DFT results

formula, space group, case, experimental value, method, remark, result
wurtzite MnO, "P6₃mc, #186", -, volume 13.26 Å³/atom (diffraction), SevenNet-0 (machine-learned potential), not the ground state, atomic volume 14.1 Å³/atom
Ca2ScBiO6, R-3, -, -, optB88-vdW, -, atomic volume 13.5 Å³/atom
BeO, "P4₂/mnm, #136", +1.2% (100) biaxial strain, unstrained BeO (P42/mnm): volume 6.97 Å³/atom (diffraction), PBEsol+D3(BJ), -, atomic volume 7.1 Å³/atom
NbRh₃Al₂, "P4/mmm, #123", -, -, r2SCAN, -, DOS near E_F (about ±0.2 eV) 0.321 states/eV per atom
RbHS, Cmcm, "at 3 GPa, started as Ama2", -, RPA@r2SCAN, -, H − H(Cmcm) 0.020 meV/atom
In2SnTe2S3, P1, -, -, HSE06, -, directionally averaged hole effective mass (harmonic mean) 0.629 m₀
Na2TlNbO4, I-42m, -2% biaxial strain in the (001) plane, -, r2SCAN+D3(BJ), without LO-TO splitting, highest phonon wavenumber at q = 0 (without LO–TO splitting) 815 cm^-1
SrCu2O2, I41/amd, -2% uniaxial strain along [001], -, r2SCAN, without LO-TO splitting, highest phonon wavenumber at q = 0 (without LO–TO splitting) 625 cm^-1